crystal & symmetry & functional & calculated Eg (HISS) [eV] & calculated difference between the lowest direct and fundamental band gaps (E_dir − Eg) in HISS [eV] & measured \\
\hline
WOSCl6 & C2 & HISS & 1.69 & 0.02 & - \\
KIO3 & R-3 & HISS & 6.28 & 0.15 & KIO3 (P1): optical gap = 4.02 eV (single crystal, 298 K, optical absorption edge) \\
KGa2I2Br5 & P1 & HISS & 4.59 & 0.04 & - \\
vacancy-ordered double perovskite Cs2PtCl6 & Fm-3m & HISS & 4.05 & 0.00 & optical gap = 2.16 eV (powder) \\